DFT results

formula & symmetry & system & expt. & theory & remark & result \\
\hline
As$_{4}$Ta$_{5}$ & I4/m, no. 87 & - & - & r2SCAN+rVV10 & - & density of states N(E) averaged over approximately E$_{F}$ ± 0.4 eV 0.334 states/eV per atom \\
MgO$_{4}$Sn$_{3}$ & Pmm2, no. 25 & neutral Mg on the Sn site (site 2 of 2), calculated in a cell of 32 atoms & - & HSE06@PBE & - & theoretical largest energy gap near the Fermi level 1.279 eV; theoretical energy separation between the highest filled and lowest empty states 1.279 eV \\
AlO$_{3}$Ti & R3c, no. 161 & - & - & MACE-MPA-0 (machine-learned potential) & - & transverse acoustic velocity v$_{T}$ in polycrystalline form 4.375 km/s; θ$_{D}$^el 685.8 K \\
GeMg$_{2}$O$_{6}$Sn & R3, no. 146 & - & - & HSEsol & - & theoretical largest energy gap near the Fermi level 4.555 eV; theoretical energy separation between the highest filled and lowest empty states 4.555 eV \\
cubic H$_{3}$MgRb & - & neutral Mg self-interstitial, relative to the pure elements, supercell of 40 atoms & - & r2SCAN & doubtful: it includes the strain energy of another functional's geometry & E$_{form}$ 5.24 eV \\
ordered Sn$_{0.25}$Si$_{0.75}$O$_{2}$ & C2/m, no. 12 & - & - & PBEsol & doubtful & theoretical electronic band gap 3.33 eV \\
Cd$_{2}$Mg$_{3}$S$_{3}$Se$_{3}$Zn & P31m, no. 157 & - & - & PBEsol & - & mean high-frequency relative permittivity 5.595; static refractive index n(0) averaged over directions 2.365 \\
Ni2GeSi & Pmc21 & - & - & MACE-MPA-0 (machine-learned potential) & without LO-TO splitting & top zone-centre optical mode 342 cm-1 \\
AgLiCl2 & R-3m & (10-10) surface, 5.4 Å film & - & MACE-MPA-0 (machine-learned potential) & - & surface formation energy 0.16 J m-2 \\
SnGeSe2 & Pmc21 & sheet, 3 layers & - & HSE06@PBE & doubtful & CBM depth below vacuum 3.13 eV \\
WAsBr & P63mc & sheet, 3 layers & - & rev-vdW-DF2 & - & energy of cleavage 0.73 J m-2 \\
fcc La & - & - & volume = 37.30 Å³/atom (diffraction) & PBEsol & - & volume per atom 33.7 Å^3/atom \\
BaO$_{6}$PbS & F-43m, no. 216 & neutral vacant Ba site, calculated in a cell of 36 atoms & - & PBE & - & mean outward displacement of first-shell atoms from the defect site 0.208 Å; largest host-atom relaxation distance 0.524 Å \\
ordered PtS$_{0.5}$Se$_{1.5}$ & P3m1, no. 156 & - & - & optB88-vdW & - & density of states N(E) averaged over approximately E$_{F}$ ± 0.4 eV 0.229 states/eV per atom \\
In & - & slab cut parallel to the (001) plane, about 12 Å thick, with silver in place of the outermost indium & - & LDA & doubtful & density of states N(E) averaged over approximately E$_{F}$ ± 0.2 eV 0.312 states/eV per atom \\
IIn & Cmcm, no. 63 & (010) surface, slab thickness = 18.6 Å & - & HSE06@PBE & - & ionisation energy 4.97 eV \\
InGaAlAs3 & Pm & - & - & HSE06@PBE & - & theoretical largest energy gap near the Fermi level 1.211 eV; theoretical energy separation between the highest filled and lowest empty states 1.211 eV \\
AlBSb2 & P-4m2 & - & - & HSE06 & - & theoretical electronic band gap 0.57 eV \\
PtSTe & P-3m1, no. 164 & Sb-on-Te substitution, 1/8 substitution & - & PET-MAD-S 1.6 (machine-learned potential) & doubtful: it includes the strain energy of another functional's geometry & substitution energy E$_{sub}$ 0.04 eV \\
Y2ScAlN4 & R3m & (11-20) surface, 6.6 Å film & - & PBE & - & surface formation energy 1.72 J m-2 \\
Ga3AlO6 & R3 & neutral Al vacancy, 40-atom cell & - & PBEsol & - & mean outward displacement of first-shell atoms from the defect site 0.180 Å; largest host-atom relaxation distance 0.232 Å \\
Cs$_{2}$Te & Pnma, no. 62 & - & band gap = 3.3 eV & PBE0@PBE & - & theoretical electronic band gap 3.37 eV \\
Ge$_{2}$PdPt & Pmc2$_{1}$, no. 26 & (010) surface, slab thickness = 12.3 Å & - & BLYP & doubtful: it includes the strain energy of another functional's geometry & surface formation energy 0.95 J m-2 \\
AlN & - & (001) film, about 10 Å thick, with In for the outermost Al & - & PBEsol & - & CBM depth below vacuum 1.65 eV \\